| Compound | Space group | System | Functional | Remark | Result | observed |
|---|---|---|---|---|---|---|
| WSnO5 | Pm | tantalum at the tungsten position (site 1 of 2), substituted fraction x = 1/4 | vdW-DF-cx | doubtful: it includes the strain energy of another functional's geometry | substitution energy -1.2 eV | - |
| Mo | Im-3m | (311) surface, 3.8 Å film | PBEsol | - | density of states within about 0.2 eV of the Fermi level 1.025 states/eV per atom | - |
| CoTiO3 | R-3 | - | PBEsol | - | density of states within about 0.4 eV of the Fermi level 0.492 states/eV per atom; spin polarisation near the Fermi level -97.41 %; highest zone-centre vibration of the computed cell 652.2 cm⁻¹; largest spin moment on one atom 2.419 μB | ordered moment = 3.08 μB (for Co, at 1.5 K, by neutron diffraction, on a powder) |
| Na3Ag2Cl5 | R-3m | - | PET-MAD-S 1.6 (machine-learned potential) | - | volume 22 Å³/atom | - |